First-principles data

formula  space group  system  method  atomic volume [Å3/atom]  expt.
In₃GaP₃Sb  R3m  -1.5% [1-100] uniaxial strain  r2SCAN+SOC  26.3  -
La2PdZnAs2O2  P-4m2  -0.8% uniaxial strain along [100]  HSE06  18.8  -
Re₄S₄TeSe₃  R3m  -  HISS  19.1  -
SnTe  Pnma  P = 1 GPa  rev-vdW-DF2  30.8  SnTe (Fm-3m) at ambient pressure: volume = 31.11 Å³/atom (diffraction)
TeSe3O  P1  -  r2SCAN+D3(BJ)-ATM  26.1  -
PbTa₂O₆  P4/mmm  -  r²SCAN  13.9  -
Al₈Ga  I4/mmm  -  PET-MAD-S 1.6 (machine-learned potential)  16.0  -
Sc₃SnO  Pm-3m  -  vdW-DF3-opt2  17.2  -